r²SCAN+D4 predicts that germanium selenide (space group No. 63) has a mean atomic volume of 23.0 Å3/atom. Experimentally, GeSe (Pnma) has a volume of 22.57 Å³/atom (diffraction). DFT (r2SCAN) gives TiV<sub>3</sub> (space group No. 71) a mean atomic volume of 14.8 Å3/atom. DFT (r2SCAN) predicts that Cu<sub>2</sub>HgSiTeS<sub>3</sub> (space group No. 8) has a mean atomic volume of 21.3 Å3/atom. hybrid DFT (HSE06) predicts that ordered Cd<sub>0.8</sub>Zn<sub>0.2</sub>S (space group No. 82) has a mean atomic volume of 24.3 Å3/atom. HSE06+D3 predicts that ZnBeSi<sub>2</sub>N<sub>4</sub> (space group No. 7) has a mean atomic volume of 9.1 Å3/atom. DFT (r2SCAN) predicts that Cu<sub>2</sub>GaBSe<sub>4</sub> (space group No. 82) has a mean atomic volume of 19.3 Å3/atom. DFT (r2SCAN) gives TiTaCu<sub>2</sub> (space group No. 129) a mean atomic volume of 14.6 Å3/atom. DFT (r2SCAN) gives Nd5Ta2O12 (space group C2/m) a mean atomic volume of 14.9 Å3/atom. r²SCAN+rVV10 gives NaCdSbS3 (space group C2/c) a mean atomic volume of 22.8 Å3/atom. r²SCAN+rVV10 gives Cd6PdO8 (space group Fm-3m) a mean atomic volume of 13.3 Å3/atom. DFT (r2SCAN) gives Ba<sub>3</sub>Ce<sub>2</sub>O<sub>7</sub> (space group No. 139) a mean atomic volume of 18.4 Å3/atom. DFT (r2SCAN) predicts that Li2CuF4 (space group Pc) has a mean atomic volume of 10.1 Å3/atom.